crystal & symmetry & system & expt. & theory & remark & result \\
\hline
triclinic bismuth niobate & - & point defect In_Bi (7-fold site), 1 in 4 & - & PBEsol & - & energy of substitution -0.36 eV \\
ZnLuAlSeTe3 & P1 & - & - & GAM & - & volume 35.1 Å3/atom \\
Pd4Pt4SiGe3 & I4mm & - & - & HSE06 & - & calculated electronic band gap 0.00 eV \\
Mg3VO4 & Pm-3m & neutral vanadium on the Mg site, 32-atom cell & - & PBEsol & - & total spin moment ms of the cell 3 μ_B; largest local spin magnetic moment μ_spin 2.423 μ_B \\
OsBiSe & P21/c & (100) surface, 12.0 Å film & - & LDA & doubtful: it includes the strain energy of another functional's geometry & surface energy γ 1.25 J/m² \\
ZrPtCuAl (110) & F-43m & 6.7 Å film & - & r2SCAN & - & mean distance to the closest neighbouring atom 2.621 angstrom; separation of the film's two opposite outermost atomic planes 4.959 angstrom; separation of the closest pair of atoms 2.553 angstrom \\
Fe5Ge & P-3m1 & point defect Fe_Ge^{0}, 36-atom cell, Fe-rich & - & PBEsol & - & defect formation energy 0.03 eV \\
In7AlSb8 & Amm2 & point defect In_i^{0}, 32-atom cell, from the pure elements & - & AM05 & doubtful: it includes the strain energy of another functional's geometry & defect formation energy 1.64 eV \\
GaAl6As7 & R3 & point defect Si_As (site 1 of 3), 1 in 28 & - & HSE06 & doubtful: it includes the strain energy of another functional's geometry & energy of substitution 2.62 eV \\
chalcopyrite magnesium silicon arsenide & - & point defect Se_Si, 1 in 8 & undoped MgSiAs2 (I-42d): band gap 1.83 eV & r2SCAN+rVV10 & - & calculated widest gap in the density of states around EF 0.505 eV; calculated ε(lowest unoccupied) − ε(highest occupied) 0.505 eV \\
In3Ga4AsSb6 & Cm & point defect In_Sb^{0} (site 3 of 6), 42-atom cell, from the pure elements & - & vdW-DF3-opt2 & doubtful: it includes the strain energy of another functional's geometry & defect formation energy 1.09 eV \\
1T-platinum diselenide & - & point defect Mg_Pt, 11.1% Mg & - & r2SCAN+D3(BJ) & - & cell length a 3.745 angstrom; length of lattice vector c 5.213 angstrom; average distance from the dopant site to its 6 nearest neighbors 2.621 angstrom; relative change in volume per atom 0.551 % \\